First-principles data

We ran LDA on Ga2Al2N3As (Cm, #8) ((010) biaxial strain, ε = +3%) and found that its volume is 13.5 A^3/atom.

As measured, BaMnF4 (Cmc21) has a volume of 15.93 Å³/atom (245 K, diffraction). When barium manganese fluoride (Cmc2_1, #36) (NSP calculation) is calculated with PBE, the volume is 14.8 A^3/atom.

We ran PBEsol on Ga6AlAs6Sb (Cm, #8) and found that its volume is 23.8 A^3/atom.

We ran PET-MAD-S 1.6 (machine-learned potential) on the scandium aluminum nitride ScAlN2 (P-4m2, #115) and found that its volume is 12.4 A^3/atom.

In experiments on Sc (P63/mmc), the volume is 25.00 Å³/atom (diffraction). When scandium (R-3m, #166) is calculated with LDA, the volume is 22.5 A^3/atom.

When the magnesium lead sulfide MgPbS2 (R3m, #160) is calculated with r²SCAN+rVV10, the volume is 27.8 A^3/atom.

We ran PBE on the Co-Au-Cu compound CoAu5Cu4 (Imma, #74) and found that its volume is 15.0 A^3/atom.

We ran r2SCAN on the Nb-V-W-Mo compound Nb2V2WMo (C2/m, #12) and found that its volume is 16.2 A^3/atom.

When the lutetium lanthanum ruthenium silicide LuLaRu6Si4 (P6/mmm, #191) is calculated with r2SCAN, the volume is 16.2 A^3/atom.

When HfSnC2O8 (I-4m2, #119) (at a pressure of 1.5 GPa) is calculated with PET-OMat-S (machine-learned potential), the volume is 9.5 A^3/atom.

We ran r²SCAN+rVV10 on aluminum phosphide (P6_3/mmc, #194) (2 GPa, relaxed from P63/mmc) and found that its volume is 23.3 A^3/atom.

When the scandium silver selenide ScAgSe2 (P2_12_12_1, #19) is calculated with PET-OMat-S+D3(BJ) (machine-learned potential), the volume is 21.4 A^3/atom.

We ran EAM (force field) on WMo2 (P-3m1) (+3.6% biaxial strain in the (0001) plane) and found that its volume is 16.5 A^3/atom.

Measurements on SnSe2 (P-3m1) find a volume of 25.73 Å³/atom (diffraction). We ran WC on SnSe2 (I-42d) (remark: doubtful: it relaxed to a cell whose proportions differ from the given one's by over 8%) and found that its volume is 30.0 A^3/atom.

We ran MACE-MPA-0 (machine-learned potential) on SrLa2SnO6 (R32) and found that its volume is 18.4 A^3/atom.

When Al2TeS (Fmmm, #69) is calculated with r2SCAN, the volume is 25.7 A^3/atom.

Experiment gives InPS4 (I-4) a volume of 23.87 Å³/atom (diffraction). When InPS4 (I-4, #82) is calculated with SevenNet-0 (machine-learned potential), the volume is 25.7 A^3/atom.

We ran PBEsol on Ni2GeSi (Pmc2_1, #26) ((010) biaxial strain, ε = -1%) and found that its volume is 12.4 A^3/atom.

When the molybdenum palladium germanide MoPdGe2 (P2_1, #4) is calculated with PBEsol, the volume is 15.1 A^3/atom.

We ran PET-OMAD-S (machine-learned potential) on Ge9Si (R3m) (-1.2% biaxial strain in the (0001) plane) and found that its volume is 22.1 A^3/atom.

We ran PBE+U on the rubidium nickel hafnium fluoride RbNiHfF7 (Cmcm, #63) and found that its volume is 14.9 A^3/atom.

We ran GFN1-xTB (tight binding) on GeSi2N4 (R3m, #160) (at a pressure of 8 GPa) and found that its volume is 9.1 A^3/atom.

We ran PBE+D3(BJ) on RbAgBrI (R3m, #160) and found that its volume is 34.0 A^3/atom.

When InGaAlP3 (P3m1) (+0.75% biaxial strain in the (11-20) plane) is calculated with PBEsol, the volume is 22.1 A^3/atom.